DFT results

| formula | symmetry | case | theory | remark | result | measured |
|---|---|---|---|---|---|---|
| Cu2Al3 | P-3m1 | +1.6% [1-100] uniaxial strain | vdW-DF-cx | - | V/N 15.0 Å³/atom | - |
| SrBi2S4 | R3m | R3m chemical order, 10% hetero-pairs | r2SCAN+D3(BJ) | - | total energy with respect to the R-3m configuration with 40% unlike-atom pairs 122.6 meV/atom | - |
| C10H12Br2CuN4O2 | P-1 | - | optB86b-vdW | - | maximum spin magnetic moment on a single atom 0.461 Bohr magnetons | - |
| RuGeO4 | Cmmm | - | BEEF-vdW | - | incompressibility 207 GPa | - |
| La4Ni6Au2SiGe7 | I-42m | - | PBEsol | - | incompressibility 125 GPa | - |
| CaMgSb | I4/mmm | - | optB88-vdW | - | DOS near EF (about ±0.2 eV) 0.226 states/eV per atom | - |
| tetragonal AGS | - | ε_biax = +0.8% in the (110) plane | PET-OMat-S (machine-learned potential) | - | E_strained − E_unstrained 0.891 meV/atom; average in-plane stress (tensile positive) 0.811 GPa | - |
| Rh7Cd | Fm-3m | - | WC | - | V/N 14.2 Å³/atom | - |
| CrMoPt6 | P-6m2 | - | r2SCAN-L | - | DOS near EF (about ±0.2 eV) 1.178 states/eV per atom; spin polarisation in the vicinity of the Fermi level 26.10 %; maximum spin magnetic moment on a single atom 3.202 Bohr magnetons | - |
| Sc5Sb4S | Immm | -0.8% [010] uniaxial strain | r²SCAN | - | maximum first-shell Sb–neighbour separation r_max 2.949 Å; mean transverse strain ε_trans 0.105 % | - |
| Au4In | Imma | - | HSE06 | - | V/N 18.5 Å³/atom | - |
| In3GaTeSe2S | P1 | - | HSE06+D3 | - | calculated electronic band gap 1.28 eV | - |
| Y3Ta2N5O2 | I4/mmm | at 5 GPa | LDA | - | calculated electronic band gap 0.25 eV | - |
| Mg2ZrTiO6 | R3 | ε_biax = -2.4% in the (11-20) plane | r²SCAN | - | E_strained − E_unstrained 13.09 meV/atom; average in-plane stress (tensile positive) -8.058 GPa | - |
| Y2Ni5Si2 | P4/mmm | - | HSE06 | - | DOS near EF (about ±0.2 eV) 0.349 states/eV per atom; Voigt–Reuss–Hill shear modulus 52.22 GPa; aggregate Young's modulus Y (VRH) 138.2 GPa; C11 183.8 GPa; C12 86.79 GPa; C13 115.2 GPa | - |
| C4H4O2 | P21 | ε_biax = +1% in the (001) plane | GW (G0W0@PBEsol) | - | calculated minimum vertical band gap 6.867 eV | - |
| Zr2NbSi2 | P4/mbm | - | MACE-MPA-0 (machine-learned potential) | - | V/N 17.7 Å³/atom | - |
| cesium uranyl tetrachloride | C2/m | ε_biax = +2.25% in the (001) plane | r²SCAN | - | V/N 30.4 Å³/atom | unstrained Cs2UO2Cl4 (C2/m): volume = 28.58 Å³/atom (100 K, diffraction) |
| Y6WO12 | R-3 | +2% [0001] uniaxial strain | HSE12s | doubtful: the step to a band edge, which was taken from another method's bands, may not hold here | calculated electronic band gap 4.79 eV | - |
| CsIF2 | P63/mmc | - | PET-MAD-S 1.6 (machine-learned potential) | without LO-TO splitting | highest phonon wavenumber at q = 0 (without LO–TO splitting) 476 1/cm | - |
| K2AgAuO2 | C2/m | - | PBEsol | - | Voigt–Reuss–Hill shear modulus 6.90 GPa; aggregate Young's modulus Y (VRH) 18.01 GPa; Poisson's ratio from the Hill-averaged bulk and shear moduli 0.305; longitudinal sound velocity vl (polycrystalline) 2.347 km s⁻¹; transverse wave speed cT in a polycrystalline solid 1.243 km s⁻¹ | - |
| LiZrIrSn | F-43m | - | PBEsol | without LO-TO splitting | highest phonon wavenumber at q = 0 (without LO–TO splitting) 384 1/cm | - |
| CaRuFeP2 | I-4m2 | - | PBEsol | - | DOS near EF (about ±0.2 eV) 0.373 states/eV per atom | - |
| Ga7N3As3Sb | Imm2 | +2% [100] uniaxial strain | r²SCAN | doubtful | E_strained − E_unstrained 2.663 meV/atom | - |